Calculated properties

tetragonal Ag2CoCu [P4/mmm] by SevenNet-l3i5 (machine-learned potential) → ΔE_f 0.33 eV atom⁻¹
rhombohedral C2SiTa [R3m], -2.4% uniaxial strain along [1-100], other dimensions held by r²SCAN → mean NN distance 1.938 angstrom, smallest first-neighbour distance of tantalum 2.030 angstrom, first-shell Ta bond distance (max.) 2.169 angstrom
rhombohedral ordered LiTa0.5Nb0.5O3 [R-3], +1.6% biaxial strain in the (0001) plane, other dimensions held by GGA-PBEsol → direction-averaged hole mass m_h (harmonic mean) 1.812 m_0, E_strain 4.504 meV/atom, direction-averaged in-plane stress σ_ip (positive for tension) 4.737 GPa
witherite (barium carbonate) by LDA → average electron effective mass 0.90 m_0
trigonal C2SiZr [P3m1] by WC → average electron effective mass 0.53 m_0
thortveitite-type indium pyrosilicate, -1% biaxial strain in the (001) plane by GGA-PBE → mean atomic volume 12.4 A^3/atom [measured: unstrained In2Si2O7 (C2/m): volume 11.89 Å³/atom (300 K, diffraction)]
HfSi2O6 [C2] by r²SCAN → theoretical bandgap 5.78 eV
rhombohedral Al2O6PbZr [R32] by TPSS → mean atomic volume 10.5 A^3/atom